First-principles data

[Stillinger-Weber (force field)] monoclinic CdZn2SeTe2 (P2) (remark: doubtful: it relaxed to a cell whose proportions differ from the given one's by over 8%): volume per atom = 26.5 Å³ per atom
[r²SCAN] monoclinic ordered Rb0.5K0.5S3 (C2/m): volume per atom = 28.5 Å³ per atom
[OFR2] A15 Cr3Si, -2% (111) biaxial strain: volume per atom = 10.8 Å³ per atom [expt.: unstrained Cr3Si (Pm-3n): volume 11.81 Å³/atom (diffraction)]
[PBEsol] orthorhombic TiSiC2 (Pmn21): volume per atom = 11.6 Å³ per atom
[MACE-MPA-0 (machine-learned potential)] Hf3SnH (Pm-3m): volume per atom = 17.5 Å³ per atom
[PBEsol] tetragonal ordered In0.8Al0.2As (I-4): volume per atom = 27.0 Å³ per atom
[MS0] In2Ga3P3TeSe2 (Pmm2): volume per atom = 25.4 Å³ per atom
[HSE06] rhombohedral ordered MgS0.5Se0.5 (R-3m), -0.5% (0001) biaxial strain: volume per atom = 18.7 Å³ per atom
[PBEsol] hexagonal LiSrP (P-6m2), -2.4% (11-20) biaxial strain: volume per atom = 21.0 Å³ per atom
[LDA] cubic LiMoOsGa (F-43m): volume per atom = 13.3 Å³ per atom
[LDA] rhombohedral MgZnSSe (R3m), -1.5% (10-10) biaxial strain: volume per atom = 21.7 Å³ per atom
[BEEF-vdW] trigonal Nb3Se2Te4 (P3m1), at 1 GPa: volume per atom = 26.3 Å³ per atom